Formula, Symmetry, System, Theory, Remark, Work function [eV], experiment
hafnium molybdenum arsenide (HfMoAs2), #44, "(010)-oriented surface, t_film = 7.1 Å", r2SCAN meta-GGA, -, 4.5, -
WPt, P4/mmm, "(110) surface, 11.6 Å film", r2SCAN meta-GGA, -, 4.7, -
palladium nickel silicide (PdNiSi), #189, "(10-10)-oriented surface, t_film = 10.7 Å", r2SCAN meta-GGA, -, 4.8, -
Co, Fm-3m, "(111) surface, 8.0 Å film", DFT (PBEsol), -, 5.2, "Co (fcc, Fm-3m): work function 5 eV"
strontium copper antimonide (SrCu2Sb2), #129, "(100)-oriented surface, t_film = 9.0 Å", r2SCAN meta-GGA, -, 4.1, -
TaAsCl, #160, "two-dimensional (2D) nanosheet, 1 ML", DFT (PBE), doubtful, 4.9, -
ruthenium metal, #225, "(111)-oriented surface, t_film = 19.6 Å", DFT (PBEsol), -, 5.1, "Ru (P63/mmc): work function 4.52 eV (mean of literature values, surface cleanliness less certain)"
intermetallic Ni2InBi, #31, "(100)-oriented surface, t_film = 6.0 Å", DFT (PBEsol), -, 4.5, -
tantalum niobium phosphide (TaNbP2), #44, "(010)-oriented surface, t_film = 6.7 Å", r2SCAN meta-GGA, -, 4.8, -
hafnium titanium germanide (HfTiGe2), #38, "(010)-oriented surface, t_film = 3.8 Å", DFT-LDA, -, 4.3, -
intermetallic NaHg2, -, "(10-10) slab, roughly 14 angstroms thick", BLYP, -, 2.6, -
iridium platinum silicide (IrPtSi2), #31, "(100)-oriented surface, t_film = 7.1 Å", rev-vdW-DF2, -, 5.1, -
hafnium zirconium titanium nitride (HfZrTiN3), #44, "(010)-oriented surface, t_film = 9.0 Å", DFT-LDA, -, 2.6, -
Ga2BAsSb2, #44, "(100)-oriented surface, t_film = 5.9 Å", PBE+D3(BJ), -, 4.7, -
pyrite-type palladium diselenide, -, "(010)-oriented surface, t_film = 12.5 Å", PW91, -, 5.0, "PdSe2 (puckered pentagonal layered, Pbca): work function 4.88 eV (film, 20 layers, Kelvin probe force microscopy)"
ZrHf3CN3, #160, "(11-20)-oriented surface, t_film = 6.5 Å", r2SCAN meta-GGA, -, 3.3, -
zirconium titanium cobalt silicide (ZrTiCoSi2), #119, "(100)-oriented surface, t_film = 7.6 Å", DFT (PBE), -, 4.1, -
Mo2SeTe3, #6, "two-dimensional (2D) nanosheet, 2 ML", PBE+D3(BJ), doubtful, 4.7, -
α-elemental boron, #166, "(0001)-oriented surface, t_film = 8.3 Å", r2SCAN meta-GGA, -, 4.9, "B (phase not stated): work function 4.6 eV (mean of literature values, surface cleanliness less certain)"
C14 Laves phase Li2Ca, #194, "(10-10)-oriented surface, t_film = 10.6 Å", vdW-DF-cx, -, 1.8, -
HfZrCN, P4/mmm, "(110) surface, 9.2 Å film", DFT (PBEsol), -, 3.1, -
Si2CGe, #156, "(11-20)-oriented surface, t_film = 5.1 Å", DFT (PBE), -, 4.8, -
Al2Ti4CN, #164, "(10-10)-oriented surface, t_film = 7.8 Å", DFT-LDA, -, 3.9, -
copper selenide (Cu3Se2), #113, "(100)-oriented surface, t_film = 6.2 Å", r2SCAN+D3(BJ), -, 5.5, -
SnGeS4, -, "Al substituting for Ge in a sheet, 25% Al", PBE+D3(BJ), -, 6.5, -
titanium tantalum niobium carbide (TiTaNbC3), #156, "(11-20)-oriented surface, t_film = 4.6 Å", DFT-LDA, -, 4.3, -
Mo2S3Se, -, "P at the S position (PS) (site 2 of 3) in a sheet, P doping level: 16.7%", r2SCAN meta-GGA, doubtful, 5.7, -
intermetallic AuCuAl4, #67, "(110)-oriented surface, t_film = 4.4 Å", r2SCAN meta-GGA, -, 4.7, -
B2 nickel monoaluminide, #221, "(110)-oriented surface, t_film = 12.3 Å", revPBE, -, 4.5, "work function 4.8 eV (single crystal, (110) face)"
CrMoCN, P3m1, "(11-20) surface, 4.2 Å film", DFT (PBE), doubtful, 4.3, -
titanium ruthenium oxide (TiRuO4), -, "(010) slab, t_film ≈ 13 Å, surface ∥ parent {110}_tet", r2SCAN meta-GGA, doubtful, 5.9, -
manganese platinum antimonide (MnPtSb), -, "(110) slab, roughly 11 Å in thickness, outermost Mn sites occupied by Sc", DFT (PBE), -, 4.0, -